DFT results

According to r2SCAN, LaMn2GeN [Cmcm, No. 63] has a net magnetic moment of 0.00 μB/atom. According to r2SCAN, Zn2AuInS4 [I-42m, No. 121] has a mean electron effective mass of 0.15 m_e. At the r²SCAN+U level, Ba2ScWO6 [R-3m, No. 166] shows an electrons per atom (filled shells, O 2p) of 5.0 and a band centre from the valence band top (filled shells, O 2p) of -4.27 eV. At the r2SCAN level, ordered Cs0.5Rb0.5ClO3 [C2/c, No. 15] shows a calculated least direct gap of 6.09 eV. According to r2SCAN, Y2CuGe [Amm2] has a quadrupole coupling size (Ge) of 19.1 MHz and a highest NQR line (Ge) of 3.17 MHz. According to r2SCAN, Ti4Ga5Sn [P4/m, No. 83] has a mean interband ε2 from 800 to 2500 nm of 36. According to r2SCAN, Co6AlSi [P4/mmm, No. 123] has a log moment slope with log volume of 0.73 and a hydrostatic bulk modulus of 205 GPa. At the r2SCAN level, SrZnCr2O8 [R-3, No. 148] shows a mean Bader basin volume (Sr) of 17.4 Å³, a mean Bader basin volume (Zn) of 8.5 Å³, a mean Bader basin volume (Cr) of 7.0 Å³ and a mean Bader basin volume (O) of 13.7 Å³. At the r2SCAN level, Ni4AlGe3 [Cm, No. 8] shows a shear modulus of 71.7 GPa, a Young's modulus of 187 GPa, a Poisson ratio of 0.30, a density of 7.57 g/cm³, a hydrostatic bulk modulus of 154 GPa and a universal anisotropy index of 0.32. At the r2SCAN level, Sr2CuIn [Amm2] shows an electrons per atom (filled shells, Cu 3d) of 9.8, a band centre from the Fermi level (filled shells, Cu 3d) of -2.79 eV, an electrons per atom (filled shells, In 5s) of 1.6, a band centre from the Fermi level (filled shells, In 5s) of -5.42 eV, an electrons per atom (filled shells, In 5p) of 3.3 and a band centre from the Fermi level (filled shells, In 5p) of -1.47 eV. According to r2SCAN, BaGeWO6 [P-31c, No. 163] has an electron mass (in the ab plane) of 0.64 m_e and an electron mass (along c) of 33 m_e. According to GW (G₀W₀@r²SCAN), La2CrO6 [C2/c, No. 15] has a calculated least direct gap of 3.92 eV, a quasiparticle weight at valence top of 0.75, a quasiparticle weight at conduction bottom of 0.73, a calculated band gap with spin-orbit coupling of 3.91 eV and a calculated least direct gap with spin-orbit coupling of 3.91 eV. As measured, La2CrO6 (C2/c) has a band gap of 2.39 eV (powder, diffuse reflectance absorption edge). According to HSE06, Sr4CrTaO8 [Cmmm] has a sizes of the largest moments within atomic spheres (Cr) of 2.40 μB. At the r2SCAN level, Pb2YbSbO6 [C2/m, No. 12] shows a formation energy of -1.95 eV/atom. At the r2SCAN level, 119Sn Mössbauer spectroscopy of CaSnV2O8 [C2/m, No. 12] shows an isomer shift against CaSnO3 or SnO2 (Sn) of 0.00 mm/s, a quadrupole splitting (Sn) of -0.18 mm/s, a field gradient Vzz (Sn) of 2.14 ×10²¹ V/m² and a field gradient's asymmetry (Sn) of 0.39. At the r2SCAN level, VCr4Ir5 [P4/mmm, No. 123] shows a shear modulus of 129 GPa, a Young's modulus of 326 GPa, a Poisson ratio of 0.27, a density of 14.9 g/cm³, a hydrostatic bulk modulus of 231 GPa and a universal anisotropy index of 1.0. At the r2SCAN level, CaAuSi2 [P21/m] shows a states at the Fermi level of 0.21 per eV per atom. According to r2SCAN, HfTi2NiPd3As4 [Pm, No. 6] has a volume of 16.5 Å³/atom. At the r2SCAN level, Zr2OsSi2 [P4/mbm] shows a volume of 16.7 Å³/atom. At the r²SCAN shifted to the HSE06 gap level, NaCuZrSe2S [Cmcm] shows a refractive index at 589 nm (along a) of 3.39, a refractive index at 589 nm (along b) of 2.92 and a refractive index at 589 nm (along c) of 3.82. At the r²SCAN+U level, MnPd3O6 [Cmmm] shows a bulk modulus of 198 GPa. At the r²SCAN+rVV10 level, Y4BTe3 [Cmmm, No. 65] shows a wavelength (dip in reflectance) of 570 nm and a reflectance (dip in reflectance) of 24 %. At the r²SCAN+U level, BiMg30CoO32 [P4/mmm, No. 123] shows an energy above hull of 70 meV/atom, a density of 4.07 g/cm³ and a formation energy with spin-orbit coupling of -2.853 eV/atom. At the r2SCAN level, TiPt5Sb [P4/mmm, No. 123] shows a states at the Fermi level per eV per atom of its element (Ti 3d) of 1.29, a states at the Fermi level per eV per atom of its element (Pt 5d) of 0.41, a states at the Fermi level per eV per atom of its element (Sb 5s) of 0.14 and a states at the Fermi level per eV per atom of its element (Sb 5p) of 0.22. At the r²SCAN + spin-orbit coupling level, SrLuAgS3 [C2/m, No. 12] shows a valence spin splitting of 0.00 meV, a valence spin splitting coefficient α of 0.00 eV Å, a conduction spin splitting of 0.00 meV and a conduction spin splitting coefficient α of 0.00 eV Å. According to r2SCAN, Li5AmO6 [C2/m, No. 12] has a mean electron effective mass of 3.20 m_e. At the r2SCAN level, CdFePa2O8 [I-4, No. 82] shows a volume of 12.8 Å³/atom. According to r²SCAN+rVV10, K2SbCl5 [P21/c, No. 14] has a formation energy of -1.74 eV/atom. At the r²SCAN+rVV10 level, C8H28Cu2N12O6S6 [P-1] shows a nearest neighbours (O–H) of 0.97 Å, a nearest neighbours (N–H) of 1.01 Å, a nearest neighbours (C–O) of 1.24 Å, a nearest neighbours (C–N) of 1.32 Å, a nearest neighbours (C–S) of 1.73 Å and a nearest neighbours (Cu–S) of 2.29 Å. At the HSE06 level, AgCrO4 [C2/m] shows a sizes of the largest moments within atomic spheres (Ag) of 0.52 μB. At the r²SCAN shifted to the HSE06 gap level, Na2DyBiS4 [P2/m] shows a refractive index at 589 nm (nearly perpendicular to the ab plane) of 2.56, a refractive index at 589 nm (at 5° from a) of 2.81 and a refractive index at 589 nm (along b) of 2.81. According to r2SCAN, Sc2NiGa5 [I4/mmm] has a states at the Fermi level per eV per atom of its element (Sc 3d) of 0.54, a states at the Fermi level per eV per atom of its element (Ni 3d) of 0.59, a states at the Fermi level per eV per atom of its element (Ga 4s) of 0.044 and a states at the Fermi level per eV per atom of its element (Ga 4p) of 0.16.